Crystal & Symmetry & System & Theory & Remark & Result & experimental value \\
\hline
Al$_{3}$AsSb$_{2}$ & P3m1 & - & r2SCAN+D3(BJ)-ATM & - & directionally averaged hole effective mass (harmonic mean) 0.281 m_e; G$_{Hill}$ 34.85 GPa; Hill-averaged Young's modulus 88.12 GPa; elastic stiffness constant C$_{11}$ 112.5 GPa; elastic stiffness constant C$_{12}$ 40.95 GPa & - \\
FeCoPtNi & Pmmm & -1.6% uniaxial strain along [001] & PBE & doubtful & Fermi-surface average of v$_{F}$ 3.489 10⁵ m/s & - \\
Co$_{4}$GeSi & Pmn2$_{1}$ & - & AM05 & - & net magnetic moment μ 0.18 μB per atom & - \\
rock salt lithium chloride & Fm$\bar{3}$m & - & PBE+D4 & - & volume 16.6 Å³ per atom & volume 17.00 Å³/atom (diffraction) \\
AgCu$_{3}$O$_{2}$ & R$\bar{3}$m & under an applied pressure of 4 GPa & vdW-DF-cx & - & volume 13.5 Å³ per atom & - \\
HfTiZr2O8 & I-42m & - & PBEsol & - & computed electronic band gap 3.39 eV & - \\
Ga$_{4}$N$_{3}$F$_{3}$ & C2 & - & SevenNet-0 (machine-learned potential) & - & wavenumber of the lowest-lying optical phonon at the Brillouin zone centre (negative if imaginary) 87.65 cm^-1 & - \\
HfZr$_{3}$S$_{8}$ & - & ultrathin sheet & HSE06 & - & conduction band minimum below the vacuum level 5.03 eV & - \\